Calculated properties

r2SCAN+rVV10 predicts that CrBrI2 (space group Ama2) (remark: not the ground state) has a volume per atom of 33.2 Å3/atom.
r²SCAN predicts that Ni2Ag2Cu3Al3 (space group Cm) (at 9 GPa) has a volume per atom of 13.0 Å3/atom.
PET-OMat-S+D3(BJ) (machine-learned potential) gives MgGa2SSe3 (space group P1) a volume per atom of 24.1 Å3/atom.
OFR2 gives LaAlO (space group P4/nmm) (+2% biaxial strain in the (001) plane) a volume per atom of 22.6 Å3/atom.
GFN1-xTB (tight binding) predicts that Sn3Ge7Si2 (space group Cm) (+1% biaxial strain in the (010) plane) has a volume per atom of 25.9 Å3/atom.
HSE gives Ti2NiSi2 (space group P4/mbm) a volume per atom of 13.6 Å3/atom.
CHGNet 0.3.0 (machine-learned potential) gives Co5PtCu (space group I4mm) a volume per atom of 11.8 Å3/atom.
PET-OMAD-S+D3(BJ) (machine-learned potential) predicts that GeH4 (space group I-43m) has a volume per atom of 12.6 Å3/atom.
rev-vdW-DF2 gives HfSnPtSe6 (space group R3) (at 1 GPa) a volume per atom of 23.9 Å3/atom.
GGA-PBEsol gives Ba2CdSeO6 (space group Fm-3m) a volume per atom of 13.5 Å3/atom.
SevenNet-0 (machine-learned potential) predicts that NiCo2Ga3 (space group P4/mmm) (remark: doubtful: it relaxed to a cell whose proportions differ from the given one's by over 8%) has a volume per atom of 12.1 Å3/atom.
CHGNet 0.3.0+D3(BJ) (machine-learned potential) predicts that modified spinel Mg2SiO4 (at 10 GPa) has a volume per atom of 9.1 Å3/atom. Experiment gives Mg2SiO4 (Imma) at ambient pressure a volume of 9.62 Å³/atom (diffraction).
PET-OMAD-S (machine-learned potential) predicts that double perovskite Ba2ZnWO6 has a volume per atom of 13.3 Å3/atom. Experiment gives Ba2ZnWO6 (Fm-3m) a volume of 13.37 Å³/atom (diffraction).
GGA-PBEsol gives CaCu2O3 (space group Pmmn) a volume per atom of 12.1 Å3/atom.
HSE predicts that Ni8AuInSn2 (space group P3m1) (at 8 GPa) has a volume per atom of 12.8 Å3/atom.
HSE predicts that La2CdZnP2O2 (space group P-4m2) has a volume per atom of 19.1 Å3/atom.
MACE-MPA-0 (machine-learned potential) predicts that InGa4PSb4 (space group I-4) has a volume per atom of 28.7 Å3/atom.
rSCAN gives LaAlF6 (space group Fm-3m) a volume per atom of 17.6 Å3/atom.
GGA-PBEsol gives Mg7Se6Te (space group R3m) a volume per atom of 27.1 Å3/atom.
SG4 predicts that ordered SnS0.75Te0.25 (space group Cmmm) (at 2 GPa) has a volume per atom of 24.3 Å3/atom.
EAM (force field) predicts that Fe4Pd3Ni (space group I4/mmm) (+1.6% biaxial strain in the (001) plane) has a volume per atom of 13.0 Å3/atom.
r²SCAN predicts that MnCr2GeS6 (space group R3) (R3 order with 75% unlike pairs) has a volume per atom of 17.9 Å3/atom.
r²SCAN predicts that NaCuSe (space group Cmme) (-1% biaxial strain in the (001) plane) (remark: doubtful: it relaxed to a cell whose proportions differ from the given one's by over 8%) has a volume per atom of 24.7 Å3/atom. In the lab, unstrained NaCuSe (P4/nmm) shows a volume of 19.11 Å³/atom (diffraction).
HSE predicts that Cd3Be5S4Se4 (space group P3m1) (at 16 GPa) has a volume per atom of 16.5 Å3/atom.